Formula	Space group	Case	Method	Remark	Result	observed
B2 CsAu	-	-	DFT-PBE	-	average volume per atom 41.8 Å³ per atom	volume 38.71 Å³/atom (diffraction)
Be4Si2O7(OH)2	Cmc21	-	PBE0	-	computed min. direct gap 8.65 eV	-
L12 ScPt3	Pm-3m	-	MACE-MPA-0 (a learned potential that was trained on PBE), at its own relaxed structure and not DFT's	-	E$_{form}$ -1.06 eV atom⁻¹	formation enthalpy -380 kJ/mol
orthorhombic CsTmZnTe$_3$	Cmcm	-	DFT (r2SCAN)	-	unit-cell edge length a 4.378 Å; cell length b 17.109 Å; c lattice constant 11.591 Å	a = 4.347, b = 16.712, c = 11.516 Å (153 K, diffraction, on the paper's own axes)
orthorhombic Mg$_2$Cu	Fddd	-	BEEF-vdW, with its ensemble's spread	-	E$_{form}$ -0.11 eV atom⁻¹	formation enthalpy -29.5 kJ/mol (orthorhombic, 298 K)
chalcopyrite ZnGeAs$_2$	-	-	HSEsol	-	computed min. direct gap 1.10 eV	band gap 1.16 eV (thermal gap, extrapolated to 0 K, conductivity)
rock-salt SrO	Fm-3m	-	HSEsol	-	ω$_{TO}$(Γ) 219 cm^-1	zone-centre TO phonon 229 cm⁻¹
monoclinic Pb$_4$FeSb$_6$S$_{14}$	P2$_1$/c	-	PBE+U	it relaxed far from the starting structure; of the electrons alone, at long wavelengths	refractive index 3.40; linear birefringence 0.512	-
rock salt LaSb	Fm$\bar{3}$m	-	DFT (r2SCAN)	-	E$_{form}$ -1.53 eV atom⁻¹	formation enthalpy -261.1 kJ/mol (300 K, direct-reaction isoperibol calorimetry)
Ir3Ge7-type Mo$_3$Sb$_7$	-	-	SCAN	-	magnetic moment per atom 0.00 Bohr magnetons per atom	-
α-Sr3(PO4)2	R-3m	-	r2SCAN+D4	-	effective isotropic shear modulus μ 52.0 GPa; isotropic Young's modulus 133 GPa; isotropic Poisson ratio ν 0.278; elastic stiffness constant C$_{11}$ 164 GPa; elastic stiffness constant C$_{12}$ 66.7 GPa; elastic stiffness constant C$_{13}$ 57.2 GPa	-
chalcopyrite AgFeSe$_2$	-	-	r2SCAN+D4	-	spin moment per Fe atom 3.43 Bohr magnetons	-
cubic Laves phase GdRh$_2$	-	-	BEEF-vdW, with its ensemble's spread	-	E$_{form}$ -0.72 eV atom⁻¹	formation enthalpy -196 kJ/mol, or -0.678 eV per atom (give or take 0.017, by direct synthesis calorimetry)
orthorhombic SiSe$_2$	-	-	BEEF-vdW	-	average volume per atom 33.1 Å³ per atom	volume 28.25 Å³/atom (diffraction)
B1 AgCl	-	-	B3LYP	-	characteristic Debye temperature Θ 144 K	Debye temperature 183 K
monoclinic Eu$_2$W$_3$O$_{12}$	C2/c	-	hybrid DFT (HSE06)	-	spin moment per Eu atom 5.90 Bohr magnetons	-
alpha-ThSi2-type LaSi$_2$	I4$_1$/amd	-	DFT (r2SCAN)	-	E$_{form}$ -0.69 eV atom⁻¹	formation enthalpy -44.4 kcal/mol (298 K)
perovskite KCuF$_3$	I4/mcm	-	optB88-vdW	-	average volume per atom 13.4 Å³ per atom	volume 13.49 Å³/atom (diffraction)
cubic LaRu$_4$Sb$_{12}$	Im$\bar{3}$	-	PBE0	-	effective isotropic shear modulus μ 56.3 GPa; isotropic Young's modulus 145 GPa; isotropic Poisson ratio ν 0.284; elastic stiffness constant C$_{11}$ 225 GPa; elastic stiffness constant C$_{12}$ 55.2 GPa; elastic stiffness constant C$_{13}$ 55.2 GPa	C11 167.6 GPa (single crystal, 77 K, ultrasound)
tetragonal TlInSe$_2$	I4/mcm	on the r2SCAN+rVV10 structure	G0W0 from PBE	-	computed min. direct gap 1.36 eV	smallest direct gap 1.36 eV (TlSe type, single crystal, forbidden direct transition, extrapolated to zero pressure, optical absorption)
cubic HgF$_2$	Fm$\bar{3}$m	-	r2SCAN-L	-	computed min. direct gap 1.20 eV	-
Ba2CuTeO6	C2/m	-	BEEF-vdW	it relaxed far from the starting structure	average volume per atom 15.3 Å³ per atom	Ba2CuTeO6 (I4/m): volume 13.50 Å³/atom (diffraction)
neodymium orthoferrite (NdFeO$_3$)	-	on the r2SCAN+U structure	HISS	4f levels left out	computed band gap 4.61 eV	optical gap 2.06 eV (orthorhombic)
Aurivillius-phase SrBi$_2$Nb$_2$O$_9$	Cmc2$_1$	-	PBE+D3	the highest polar mode's	ω$_{TO}$(Γ) 861 cm^-1	-
AlB2-type VB$_2$	P6/mmm	-	rev-vdW-DF2	-	effective isotropic shear modulus μ 244 GPa; isotropic Young's modulus 571 GPa; isotropic Poisson ratio ν 0.170; elastic stiffness constant C$_{11}$ 687 GPa; elastic stiffness constant C$_{12}$ 122 GPa; elastic stiffness constant C$_{13}$ 129 GPa	Young's modulus 510 GPa
orthorhombic TiOCl	Pmmn	-	LDA, Reuss's bound, as under hydrostatic pressure	-	bulk modulus B$_0$ 31 GPa	bulk modulus 31 GPa (orthorhombic layered oxyhalide, ambient-pressure phase, 300 K, synchrotron x-ray powder diffraction)
trigonal Cs$_2$HfF$_6$	P$\bar{3}$m1	-	RPBE	-	average volume per atom 23.8 Å³ per atom	volume 19.65 Å³/atom (diffraction)
monoclinic NaAsS$_2$	P2$_1$/c	on the r2SCAN structure	QSGW	-	computed min. direct gap 3.03 eV	band gap 2.23 eV
monoclinic W$_{18}$O$_{49}$	P2/m	-	vdW-DF3-opt2	-	magnetic moment per atom 0.00 Bohr magnetons per atom	-
cubic SrF2	Fm-3m	-	r2SCAN+D4	-	E$_{form}$ -4.27 eV atom⁻¹	formation enthalpy -1217 kJ/mol (298.15 K)
Ni2ZrAl	Fm-3m	-	revPBE+D3	-	spin moment per Ni atom 0.00 Bohr magnetons	-
monoclinic Cs$_2$Hg$_3$I$_8$	Cm	-	DFT-PBEsol	-	E$_{form}$ -0.70 eV atom⁻¹	-